Computed values

According to PBE, VHI (space group P63/mmc) (at 8 GPa) has a cell volume per atom of 20.3 Å3/atom. According to PBEsol, Co2Pt3PdSi3 (space group Amm2) (+0.75% uniaxial strain along [100]) has a cell volume per atom of 13.4 Å3/atom. According to PET-OMat-S (machine-learned potential), BaSrTi2O6 (BST50) (space group P4/mmm) ((100)-plane biaxial strain: +1.5%) has a cell volume per atom of 12.9 Å3/atom. According to LDA, Mn2FePd3 (space group Cmmm) has a cell volume per atom of 13.2 Å3/atom. According to PBE, W2MoO9 (space group P-3m1) ((0001)-plane biaxial strain: +3%) has a cell volume per atom of 14.4 Å3/atom. According to GFN1-xTB (tight binding), Ge2Si3 (space group C2/m) ((001)-plane biaxial strain: +1.2%) has a cell volume per atom of 23.2 Å3/atom. According to PBE, PtAu (space group P-6m2) has a cell volume per atom of 16.9 Å3/atom. According to PBEsol, Te (tellurium) (space group C2/m) (remark: doubtful) has a cell volume per atom of 31.2 Å3/atom. Experiment gives Te (P3221) a volume of 33.77 Å³/atom (diffraction). According to PBE, Sn4GeSi3 (space group Pm) (-2% uniaxial strain along [010]) has a cell volume per atom of 28.1 Å3/atom. At the r2SCAN level, Hf3C2N (space group C2/m) ((010)-plane biaxial strain: +1.5%) shows a cell volume per atom of 12.4 Å3/atom. According to PBE, CoNiCu2 (space group P3m1) ((0001)-plane biaxial strain: -3%) has a cell volume per atom of 11.0 Å3/atom. At the PBE+D3(BJ) level, HfVSe4 (space group P2/m) shows a cell volume per atom of 21.4 Å3/atom. At the r2SCAN+D3(BJ) level, Zn6Bi3BrCl2 (space group P31m) shows a cell volume per atom of 28.8 Å3/atom. At the BLYP+D3(BJ) level, NaNO2 (space group Imm2) (-1.6% uniaxial strain along [001]) shows a cell volume per atom of 12.7 Å3/atom. When unstrained NaNO2 (Imm2) is measured, the volume is 13.83 Å³/atom (diffraction). According to rigid-ion Morse (force field), ZrSiO4 (zirconium silicate) (space group P-4m2) has a cell volume per atom of 10.8 Å3/atom. As measured, ZrSiO4 (I41/amd) has a volume of 10.94 Å³/atom (diffraction). According to PBEsol, SnPbO3 (space group Amm2) ((001)-plane biaxial strain: -2.4%) has a cell volume per atom of 13.4 Å3/atom. Experiment gives unstrained SnPbO3 (Fd-3m) a volume of 15.39 Å³/atom (diffraction). According to PBE, ZrWSe5 (space group I4mm) (at 3 GPa) has a cell volume per atom of 37.5 Å3/atom. At the PBE level, La4Ti3O12 (space group R-3) shows a cell volume per atom of 12.6 Å3/atom. When it is measured, the volume is 12.33 Å³/atom (diffraction). At the PBEsol level, GeSi5C5Sn (space group R3) ((0001)-plane biaxial strain: +1%) shows a cell volume per atom of 13.1 Å3/atom. According to PBEsol, ScAlO3 (scandium aluminate) (space group R3m) has a cell volume per atom of 10.4 Å3/atom. When ScAlO3 (Pnma) is measured, the volume is 9.30 Å³/atom (283 K, diffraction). According to MACE-MPA-0 (machine-learned potential), BaPbHfZrO6 (space group I-4) has a cell volume per atom of 14.8 Å3/atom. At the PET-OMat-S (machine-learned potential) level, Zn2SSe (space group P-4m2) ((110)-plane biaxial strain: +1.5%) shows a cell volume per atom of 22.2 Å3/atom. At the rev-vdW-DF2 level, Ge2Ga2Te5 (space group P-3m1) shows a cell volume per atom of 27.2 Å3/atom. At the SevenNet-l3i5 (machine-learned potential) level, B2 CoFe shows a cell volume per atom of 11.5 Å3/atom. When CoFe (Pm-3m) is measured, the volume is 11.66 Å³/atom (diffraction).